revPBE predicts that GdPdBi (F-43m, no. 216) (remark: in its own antiferromagnetic order) has a net spin moment of 0.00 μ_B/atom.
When As (R-3m) is measured, the Young's modulus is 75.8 GPa, the C11 is 123.6 GPa (295 K, quoted from Pace et al.), the C12 is 30.3 GPa (trigonal, single crystal, 298 K) and the C13 is 64.3 GPa (single crystal, ultrasonic pulse echo). r²SCAN+D3 gives gray As (R-3m) an isotropic modulus of rigidity of 30.2 GPa, an isotropic modulus of elasticity E of 73.7 GPa, an isotropic transverse contraction ratio of 0.220, an elastic tensor component C<sub>11</sub> of 142 GPa, an elastic tensor component C<sub>12</sub> of 48.1 GPa and an elastic tensor component C<sub>13</sub> of 30.6 GPa.
PBE+D3 gives cubic BaSnO3 (Pm-3m) a ΔH<sub>f</sub> of -2.29 eV per atom.
When C (Fd-3m) is measured, the highest zone-centre phonon is 1332 cm⁻¹ (diamond, single crystal, Raman). revPBE gives cubic diamond (C) (remark: without LO-TO splitting) a highest phonon wavenumber at q = 0 (without LO–TO splitting) of 1281 cm-1.
When CuCrO2 (R-3m) is measured, the C11 is 242 GPa (experimental value quoted from Aktas et al.). HSE06+D3 gives delafossite CuCrO<sub>2</sub> an isotropic modulus of rigidity of 59.2 GPa, an isotropic modulus of elasticity E of 160 GPa, an isotropic transverse contraction ratio of 0.352, an elastic tensor component C<sub>11</sub> of 258 GPa, an elastic tensor component C<sub>12</sub> of 83.6 GPa and an elastic tensor component C<sub>13</sub> of 134 GPa.
Measurements on CuInS2 (I-42d) find a highest zone-centre phonon of 328 cm⁻¹ (infrared spectroscopy). B3LYP gives roquesite (CuInS<sub>2</sub>) (remark: without LO-TO splitting) a highest phonon wavenumber at q = 0 (without LO–TO splitting) of 312 cm-1.
As measured, Tm (P63/mmc) has a saturation moment per atom of 7.14 μB (low-temperature saturation magnetization). vdW-DF-cx predicts that hcp Tm (P6<sub>3</sub>/mmc, no. 194) (remark: 4f moments left out) has a net spin moment of 0.00 μ_B/atom.
SCAN gives Cr3Ir (Pm-3n) (remark: in its own antiferromagnetic order) a net spin moment of 0.00 μ_B/atom.